Computed values

fluorite-type PtSn2 in #225, Sb_Sn center, site fraction 1/16 by PET-OMAD-S (machine-learned potential) -> substitution energy 0.35 eV
orthorhombic YLuS3 in #63 by r2SCAN -> heat of formation -2.37 eV/atom
SrGaSi in I41md, Ba substituting for Sr, 1 in 10 by rev-vdW-DF2 (remark: doubtful: it includes the strain energy of another functional's geometry) -> substitution energy 0.19 eV
NiWO4 in C2/m, Sb substituting for Ni (site 2 of 2), 1 in 4 by LDA+U -> computed largest Eg near the Fermi energy 1.735 eV, computed HOMO-LUMO gap 0.000 eV; vs experiment: NiWO4 (P2/c): optical gap 3.0 eV (from a Tauc plot that assumes an indirect gap, at room temperature, by optical absorption, on a platelet of compacted powder)